- 2H-copper gallium oxide in P6_3/mmc: PBE (remark: without LO-TO splitting) highest-frequency Γ mode without LO–TO splitting 717 cm-1; vs experiment: CuGaO2 (rhombohedral delafossite, R-3m): highest zone-centre phonon = 729 cm⁻¹ (Raman spectroscopy)
- chromium disulfide, freestanding sheet: HSE06 theoretical band gap Eg 0.0 eV